| Formula | Space group | Case | Theory | Remark | Result | experiment |
|---|---|---|---|---|---|---|
| NiAu | #12 | ε_biax = -1% in the (100) plane | GGA-PBEsol | - | density of states within about 0.2 eV of the Fermi level 1.183 states/eV per atom; spin polarisation near the Fermi level -57.10 %; largest spin moment on one atom 0.331 μB; mean in-plane stress, positive in tension -3.025 GPa | - |
| HfTlAlAs2 | #115 | - | revPBE | - | density of states within about 0.2 eV of the Fermi level 0.696 states/eV per atom | - |
| PdTi2GeSi2 | #99 | at 4 GPa | GGA-PBEsol | - | lattice constant a 3.328 Å; lattice constant c 15.70 Å; density 6.323 g/cm³; mean distance to the nearest neighbour 2.582 Å; mean distance from the Ti site to its 10 nearest neighbours 2.679 Å | - |
| AgAl | #187 | +2.4% biaxial strain parallel to (0001), zero out-of-plane strain | GGA-PBEsol | without LO-TO splitting | highest zone-center phonon 243 cm⁻¹ | - |
| SiGe | Cm | - | DFT-LDA | doubtful | electron effective mass 0.25 electron masses | - |
| PtNi3Ge4 | #123 | - | PET-OMat-S (machine-learned potential) | - | volume 14.0 Å³ per atom | - |
| Cs3K3MnO4 | P63mc | - | PBE+U | - | magnetic moment 0.46 μB per atom | - |
| Pd2RuNiGe2 | #187 | at 5 GPa | GGA-PBEsol | - | lattice constant a 4.149 Å; lattice constant c 5.370 Å; density 10.74 g/cm³; mean distance to the nearest neighbour 2.470 Å; shortest distance from Ni to its first shell of neighbours 2.396 Å; longest distance from Ni to its first shell of neighbours 2.730 Å | - |
| PtCuNi | F-43m | - | r²SCAN+rVV10 | - | density of states within about 0.2 eV of the Fermi level 1.060 states/eV per atom; mean Fermi velocity 2.259 10⁵ m/s; spin polarisation near the Fermi level -77.84 %; largest spin moment on one atom 0.803 μB | - |
| NbWS2Te2 | - | 2D sheet | GGA-PBEsol | - | density of states within about 0.2 eV of the Fermi level 0.770 states/eV per atom | - |
| Sr2ZrSnO6 | #83 | ε_biax = +1% in the (001) plane | rigid-ion Morse (force field) | - | energy relative to the unstrained cell 2.542 meV/atom; mean in-plane stress, positive in tension 2.908 GPa | - |
| SiO2 | #182 | at 4 GPa | MACE-MPA-0 (machine-learned potential) | - | volume 14.8 Å³ per atom | SiO2 (P3121) at ambient pressure: volume 12.62 Å³/atom (diffraction) |
| CsAu3O2 | P-3m1 | on the lattice of CsAg3O2 | GGA-PBE | doubtful | electron effective mass 0.99 electron masses | - |
| Mg2GeSnO6 | Cc | - | GGA-PBE | - | electron effective mass 0.35 electron masses | - |
| Tl2InVF6 | #225 | - | GGA-PBEsol | - | magnetic moment 0.20 μB per atom | - |
| TaVCN | P3m1 | - | GGA-PBEsol | - | density of states within about 0.2 eV of the Fermi level 0.652 states/eV per atom; mean Fermi velocity 2.921 10⁵ m/s; shear modulus (Hill average) 196.4 GPa; Young's modulus (Hill average) 489.7 GPa; elastic constant C11 572.5 GPa; elastic constant C12 205.7 GPa | - |
| PbTi2SnO6 | P4/mmm | - | MACE-MPA-0 (machine-learned potential) | - | formation energy -2.39 eV per atom | - |
| L12 YPt3 | #221 | - | r²SCAN+rVV10 | - | lowest optical phonon at the zone centre (negative if imaginary) 121.4 cm⁻¹ | - |
| GaYN2 | #156 | - | PET-MAD-S 1.6+D3(BJ) (machine-learned potential) | - | volume 14.7 Å³ per atom | - |
| ordered Rb0.5K0.5Cl | #123 | uniaxial [100] strain of +1.5%, laterally clamped | PW91 | - | energy relative to the unstrained cell 0.636 meV/atom; uniaxial stress, positive in tension 0.376 GPa | - |
| SrTiO2Se | #25 | at 2.5 GPa | HSE | - | theoretical smallest direct gap 2.269 eV | - |
| Al6P2As3Sb | #156 | - | PET-OMat-S (machine-learned potential) | - | elastic constant C44 33.74 GPa; Poisson's ratio (Hill average) 0.289; longitudinal speed of sound in a polycrystal 5.472 km/s; transverse speed of sound in a polycrystal 2.980 km/s; elastic Debye temperature 372.8 K | - |
| ordered InSe0.75S0.25 | - | 2D sheet, +0.8% in-plane biaxial strain | PW91 | - | theoretical smallest direct gap 1.500 eV | - |
| hexagonal-diamond Ge | #194 | relaxed from the hexagonal diamond structure | GGA-PBE | - | shear modulus (Hill average) 43.36 GPa; Young's modulus (Hill average) 104.9 GPa; elastic constant C11 123.1 GPa; elastic constant C12 29.73 GPa; elastic constant C13 23.93 GPa; elastic constant C33 141.8 GPa | Ge (Fd-3m): Young's modulus 128 GPa; Ge (diamond cubic, Fd-3m): shear modulus 52 GPa (300 K, square root of c44(c11-c12)/2 from single-crystal constants) |